Calculated properties

Ge6H22N2O6P2 (P21/c, No. 14) | HSE06+D3(BJ) | average electron effective mass 0.94 m_e
NiCu6 (R-3) | DFT (PBEsol) | B_0 178 GPa
O (P42/mnm, No. 136), at a pressure of 4 GPa | TPSS | largest atomic spin magnetic moment 0.804 μB
CdSnO2 (Pmn21, No. 31), -0.75% uniaxial strain parallel to [010] | r2SCAN+rVV10 | total energy per atom referenced to zero strain 0.195 meV per atom | uniaxial stress (+ tensile, − compressive) -0.312 GPa
RuPd4CoSi3 (Amm2, No. 38) | N12 | computed energy gap 0.00 eV
AuAg (I41/amd, No. 141), initial structure: I41/amd | PET-OMat-S (machine-learned potential) | shear modulus (VRH average) 23.53 GPa | Hill Young's modulus E_H 65.94 GPa | elastic stiffness c11 130.3 GPa | elastic stiffness c12 100.0 GPa | elastic stiffness c13 103.0 GPa | elastic stiffness c33 130.1 GPa
Zr8Ir5RhFe2 (Cm, No. 8) | r2SCAN meta-GGA | density of states within about 0.4 eV of the Fermi energy 0.698 states/eV per atom
Ta2Pt3 (Cmcm, No. 63) | r2SCAN meta-GGA | density of states within about 0.2 eV of the Fermi energy 0.832 states/eV per atom
K3NiO2 (P42/mnm, No. 136), biaxial ε_∥ = -1%, (110) plane | HSE06 hybrid DFT | largest atomic spin magnetic moment 0.932 μB
Zr2InGe (P4/mmm, No. 123), at the lattice parameters of Ti2InGe | r2SCAN meta-GGA | density of states within about 0.2 eV of the Fermi energy 0.311 states/eV per atom | average electron speed at the Fermi level 6.753 10⁵ m/s
In2Al3P5 (R3m, No. 160), biaxial ε_∥ = +1.5%, (10-10) plane | GFN1-xTB (tight binding) | cell volume per atom 23.8 A^3/atom
Fe3Mn (P2/m, No. 10) | RPA@PBEsol (remark: doubtful: it includes the strain energy of another functional's geometry) | heat of formation 0.05 eV per atom
Ba4TaNbO9 (P3c1, No. 158) | MACE-MPA-0 (machine-learned potential) (remark: without LO-TO splitting) | top zone-centre optical mode 679 cm^-1
Mg2ZrTiNi4Bi4 (I-4, No. 82) | r2SCAN meta-GGA | cell volume per atom 19.5 A^3/atom
C2H7NS (Cc), at 1.5 GPa | rVV10 | reciprocal of the direction-averaged inverse hole effective mass 1.170 m_e
W3S2Se4 (P3m1, No. 156), +1.5% strain along the [11-20] axis, no transverse cell relaxation | HSE06+D3 | average nearest-neighbor distance 2.472 Å | smallest first-neighbour distance of tungsten 2.408 Å | distance from W to its farthest first-shell neighbor 2.514 Å
ScZrP2 (P4/mmm, No. 123) | PET-OMAD-S (machine-learned potential) | elastic stiffness c44 42.12 GPa | Poisson's ratio from the Hill-averaged bulk and shear moduli 0.266 | longitudinal wave velocity of the polycrystalline aggregate 6.784 km/s | polycrystalline shear wave velocity 3.832 km/s | Θ_D (elastic) 485.0 K
cubic Ba2BiTaO6 (Fm-3m, No. 225) | MACE-MPA-0 (machine-learned potential) | energy relative to the Pmm2 phase -71.42 meV per atom
α-PbO, +2% uniaxial strain parallel to [100] | rVV10 | computed minimum direct band gap 1.973 eV; vs experiment: unstrained PbO (P4/nmm): smallest direct gap 2.84 eV (300 K, optical absorption)
Co2Fe2PtNi3 (I4mm) | DFT-LDA | density of states within about 0.2 eV of the Fermi energy 1.074 states/eV per atom | spin polarization ratio near the Fermi energy -57.53 % | largest atomic spin magnetic moment 2.535 μB
LaMnSiN (P4/nmm, No. 129), -3.6% uniaxial strain parallel to [001] | DFT (PBEsol) | average strain perpendicular to the loading direction 1.213 %
C3H20N4S10 (Fmm2, No. 42) | HSE06+D3 | computed energy gap 2.46 eV
CrPt5P (P4/mmm, No. 123), spins antiparallel between neighbouring (001) planes | r2SCAN meta-GGA | net magnetic moment μ 0.00 Bohr magnetons per atom
Sc5PdSi4 (P4/mmm, No. 123) | r2SCAN meta-GGA (remark: doubtful: the cell's symmetry or starting geometry may have kept it from a lower structure) | density of states within about 0.2 eV of the Fermi energy 0.880 states/eV per atom